Simulation summary

Q: What does r2SCAN meta-GGA give for CoNi2 in Pm, No. 6?
A: The 46 component of the elastic stiffness tensor in Voigt notation is 20.4 GPa.

Task: estimate the r2SCAN + spin-orbit coupling result for Sr3CaPtO6 in R-3c, No. 167.
Answer: magnitude of the valence-band spin splitting 0.00 meV, k-linear spin-splitting coefficient of the valence band 0.00 eV Å, SOC-induced conduction-band spin splitting 0.00 meV and linear spin-splitting coefficient of the conduction band 0.00 eV Å

Q: What does r2SCAN meta-GGA give for Pd12Al3Sb in P4/mmm, No. 123?
A: The imaginary part of the dielectric constant due to interband transitions at 0.5 eV is 47, the imaginary part of the dielectric constant due to interband transitions at 0.75 eV is 40, the imaginary part of the dielectric constant due to interband transitions at 1 eV is 33, the imaginary part of the dielectric constant due to interband transitions at 1.25 eV is 38, the imaginary part of the dielectric constant due to interband transitions at 1.5 eV is 39 and the imaginary part of the dielectric constant due to interband transitions at 2 eV is 28.

Q: What does r2SCAN meta-GGA give for Cu2NiSi in I-4m2, No. 119?
A: The electronic density of states at the Fermi level N(EF) is 0.39 per eV per atom.

Q: What does r2SCAN meta-GGA give for Sc10RuPd3 in P6_3/mmc, No. 194?
A: The V/N is 21 Å^3/atom.

Task: estimate the r2SCAN meta-GGA result for Y3RhIr2 in P4/mmm.
Answer: optical reflectivity R at 450 nm 30 %, optical reflectivity R at 550 nm 53 %, optical reflectivity R at 633 nm 64 % and optical reflectivity R at 650 nm 66 %

Task: estimate the HSE06 hybrid DFT result for InSn2Sb in I-42d, No. 122.
Answer: computed band gap in the presence of spin-orbit coupling 0.00 eV

Task: estimate the r2SCAN meta-GGA result for Nb4ZnC2P in P-6m2.
Answer: Nb–C nearest-neighbor distance 2.17 Å, Nb–P nearest-neighbor distance 2.54 Å and Nb–Zn nearest-neighbor distance 2.85 Å

Task: estimate the HSE06 + spin-orbit coupling result for ordered Sn0.25Ge0.75Te in R3m, No. 160.
Answer: maximum hole effective mass over all directions 0.13 m_e, valence band DOS mass 0.095 m_e and effective density of states at the valence band edge at 300 K 7.4e+17 cm^-3

Q: What does r2SCAN meta-GGA give for MgNiZn11 in C2/m?
A: The optical reflectivity R at 450 nm is 72 %, the optical reflectivity R at 550 nm is 68 %, the optical reflectivity R at 633 nm is 71 % and the optical reflectivity R at 650 nm is 72 %.

Q: What does r2SCAN+rVV10 give for Cs3CeU2S6 in C2/m?
A: The mean Bader atomic volume of cesium is 36.6 Å^3, the mean Bader atomic volume of cerium is 21.0 Å^3, the mean Bader atomic volume of uranium is 21.8 Å^3 and the mean Bader atomic volume of sulfur is 32.5 Å^3.

Q: What does HSE06 hybrid DFT give for CuIn5S8 in C2?
A: The computed minimum direct band gap is 1.45 eV and the computed band gap in the presence of spin-orbit coupling is 1.44 eV.
In the lab, CuIn5S8 (alloy, Fd-3m) shows a smallest direct gap of 1.62 eV (300 K, photoresponse edge of a surface barrier) and a band gap of 1.28 eV (300 K, photoresponse edge of a surface barrier).

Task: estimate the r2SCAN meta-GGA result for scheelite RbRuO4.
Answer: in-plane (ab) hole effective mass 17 m_e

Task: estimate the r2SCAN+U result for CaCoTeO6 in Cc, No. 9.
Answer: magnetic moment per atom 0.1 μ_B/atom

Task: estimate the r2SCAN+rVV10 shifted to the HSE06 gap result for TlPbYBr6 in P-31c, No. 163.
Answer: n(0) 2.00, high-frequency dielectric constant ε∞ 3.99, n at 589 nm 2.07, optical birefringence (λ → ∞) 0.048, refractive-index anisotropy at 589 nm 0.056 and Abbe number Vd 18

Task: estimate the r2SCAN meta-GGA result for LaCuIn2 in I4/mmm, No. 139.
Answer: ρλ along the worst axis 25.7 ×10⁻¹⁶ Ω m²

Task: estimate the r2SCAN+rVV10 result for Na2Y(CO3)2(OH) in C2/c.
Answer: principal EFG component Vzz at the Y site 4.48 ×10²¹ V/m², Y quadrupolar asymmetry parameter ηQ 0.78, principal EFG component Vzz at the H site 3.98 ×10²¹ V/m², H quadrupolar asymmetry parameter ηQ 0.02, unsigned quadrupole coupling constant (QCC) of H 0.275 MHz and highest ν_NQR(H) 0.207 MHz

Q: What does r2SCAN meta-GGA give for Hf2AuAl3 in Fmmm, No. 69?
A: The E_f is -0.5 eV per atom.

Q: What does r2SCAN + spin-orbit coupling give for Cs2V2O6·H2O in Pbcm, No. 57?
A: The r2SCAN band gap with spin-orbit coupling is 3.46 eV.

Task: estimate the r2SCAN meta-GGA result for Sc6MnZn5 in Immm (remark: metallic, and in good metals electrons carry most of the heat).
Answer: bulk/shear modulus ratio 1.76, longitudinal sound velocity 5.31 km/s, transverse elastic wave velocity vt 3.02 km/s, mean sound velocity vm 3.36 km/s, Debye temperature θD 376 K and κ_min 0.90 W m-1 K-1

Task: estimate the r2SCAN meta-GGA result for Sr2Mg(OH)6 in P2_1/c, No. 14.
Answer: me* 0.45 m_e

Q: What does r2SCAN meta-GGA give for Li4TiTe3O12 in P2, No. 3?
A: The mean Bader effective charge QB of Li is 0.91 e, the mean Bader effective charge QB of Ti is 2.35 e, the mean Bader effective charge QB of Te is 3.10 e and the mean Bader effective charge QB of O is -1.28 e.

Q: What does HSE06 hybrid DFT give for Ba2Ni3Fe8Sb2O22 in C2/m, No. 12?
A: The computed energy band gap is 1.5 eV.

Q: What does r2SCAN+rVV10 give for LaSn2Bi3 in Pmc2_1, No. 26?
A: The V/N is 32 Å^3/atom.